At the the study of a defect (r2SCAN+rVV10, against HSE06's band edges) level, the point defect Sn_Sb in CuAu-ordered InGaSb2 shows a defect formation energy at mid-gap under the most favorable growth conditions of 0.31 eV.
According to HSE06, AlSiCN (space group P3m1, no. 156) has an optical dielectric constant of 5.25, a frequency of the lowest Γ-point optical mode of 256 cm⁻¹ and a highest optical phonon frequency for q → 0 including the nonanalytic term of 994 cm⁻¹.
According to r2SCAN, indium fluoride (space group C2/m, no. 12) has a magnetic moment per atom of 0.00 μB per atom.
According to r2SCAN, YAl (space group Pm-3m) has a mass per unit volume of 4.12 g/cm³, an E_compound − E_competing phases of 41 meV/atom, an E_coh per atom of 4.29 eV/atom and an electronic density of states at the Fermi level N(E_F) of 0.32 per eV per atom. When YAl (Cmcm) is measured, the density is 3.921 g/cm³ (X-ray density).
At the r2SCAN level, Pd2ThO4 (space group I41/a, no. 88) shows a mass per unit volume of 9.44 g/cm³, an E_compound − E_competing phases of 62 meV/atom and an E_coh per atom of 5.71 eV/atom.
According to r2SCAN, the (01-14) YHf2N3 surface (space group P-3m1, no. 164) has a H adsorption energy (r2SCAN) of -0.66 eV, a N adsorption energy (r2SCAN) of 0.02 eV and a r2SCAN adsorption energy of H relative to that of N of -0.679 eV.
According to r2SCAN, the (0 0 1) Fe8Co2Si surface (space group C2/m, no. 12) has a surface energy per unit area of 2.32 J/m^2.
According to r2SCAN, Cu2ZnSnTeSe3 (space group Cm, no. 8) has a B_0 of 60 GPa.
At the r2SCAN+rVV10 level, Fe7Co2 (space group P-3m1, no. 164) shows an elongation of the crystal's equilibrium form of 1.02, a flatness of the minimum-surface-energy crystal shape of 1, a Wulff-shape surface energy Σγ_hkl A_hkl/ΣA_hkl of 3.03 J/m^2, a formation energy of a 5-nanometer particle of 0.156 eV/atom and an equilibrium crystal shape (ECS) sphericity Ψ of 0.97.
At the the study of a defect (r2SCAN, against HSE06's band edges, with one trapped carrier's self-interaction removed) level, the point defect Be_Ga in calcium-ferrite-type CaGa2O4 shows a defect formation energy at mid-gap under the most favorable growth conditions of 1.74 eV.
At the r2SCAN level, ZrNb3Al2C2 (space group P3m1, no. 156) shows a volume per atom of 15.2 Å³ per atom.
At the r2SCAN level, the (11-23) La2Pt3Si surface (space group R-3m, no. 166) shows an electron work function of 2.92 eV.
According to r2SCAN, the (1 1 1) LaMgIn5 surface (space group P4/mmm, no. 123) has a surface energy per unit area of 0.66 J/m^2.
At the r2SCAN level, Zr7NbPd16Ga8 (space group Fm-3m, no. 225) shows a magnetic moment per atom of 0.00 μB per atom.
At the r2SCAN level, BaRu3O12 (space group R3c, no. 161) (remark: the magnetic order is undecided) shows a highest magnetic moment on any atom of 0.25 Bohr magnetons, a saturation magnetisation μ_0M_s of 0.07 T, a magnitude of the spin polarisation of the Fermi-level density of states of 100 % and a min(E_non-FM) − E_FM of 2 meV per magnetic atom.
According to r2SCAN, orthopyroxene-type cobalt metasilicate has a volume per atom of 10.6 Å³ per atom. Measurements on it find a volume of 10.62 Å³/atom (diffraction).
At the PBEsol level, Zr15N16 (space group P-1, no. 2) shows a volume per atom of 12.1 Å³ per atom.
According to r2SCAN, Lu2Ir3Si5 (space group Ibam, no. 72) has a mass per unit volume of 10.99 g/cm³, an E_compound − E_competing phases of -18 meV/atom, an E_coh per atom of 6.32 eV/atom and an electronic density of states at the Fermi level N(E_F) of 0.31 per eV per atom.
At the r2SCAN+rVV10 level, the (0 0 1) Rb2Pb2Te3 surface (space group Pnma, no. 62) shows a surface energy per unit area of 0.27 J/m^2.
According to derived from HSE06, and from a hydrogen-like model (on r2SCAN's band mass), and from the study of a defect (r2SCAN, against HSE06's band edges), the point defect H_i in In3GaO6 (space group Ia-3, no. 206) has a H⁺ formation energy at the hydrogen donor level of 0.97 eV.
At the the study of adsorption in HSE06 (starting from r2SCAN's structures) level, the (1 1 1) Cu7Al surface (space group Fm-3m, no. 225) shows an E_ads(S) from HSE06 of -0.973 eV.
At the r2SCANh level, alpha-AgGaO2 (space group R-3m) shows a volume per atom of 11.9 Å³ per atom. In the lab, AgGaO2 (Pna21) shows a volume of 13.59 Å³/atom (293 K, diffraction).
According to r2SCAN, SrCu2Se2 (space group Pnma) (elements: metals) (remark: another defect is cheaper) has a lowest formation energy of an A_B + B_A antisite defect pair of 3.10 eV.
According to r2SCAN, NbRh7 (space group Fm-3m, no. 225) has a magnetic moment per atom of 0.00 μB per atom.
According to r2SCAN, Zr10Al6N (space group P-31m) (no spin) has a mass per unit volume of 5.23 g/cm³, an E_coh per atom of 5.05 eV/atom and an electronic density of states at the Fermi level N(E_F) of 0.858 per eV per atom.
At the r2SCAN+U+rVV10 level, Li5Ni2CoMn2O10 (space group P1, no. 1) shows a formation enthalpy of -1.88 eV/atom.
At the r2SCAN level, interstitial O in Ti2TcAl (space group Fm-3m) shows an interstitial oxygen binding energy of 3.96 eV, a ΔV on adding one O atom of 5.3 Å3 and a net cell magnetic moment change ΔM for one added O atom of 0.00 Bohr magnetons.
At the r2SCAN level, Co4RuAl (space group C2/m) shows a magnetic moment per atom of 0.59 μB per atom.
According to r2SCAN, La2Ga6AlB (space group P-3m1, no. 164) has a magnetic moment per atom of 0.00 μB per atom.
At the r2SCAN+rVV10 level, NdGa6 (space group P4/nbm) shows a formation enthalpy of -0.40 eV/atom.
At the r2SCAN level, the (1 1 0) Mo9NiSi6 surface (space group I-42m, no. 121) (treated as non-magnetic) shows an electron work function of 4.65 eV.
According to r2SCAN0, Ca23CuHf4O32 (space group Cm) (remark: the magnetic order is undecided) has a magnetic moment per atom of 0.02 μB per atom.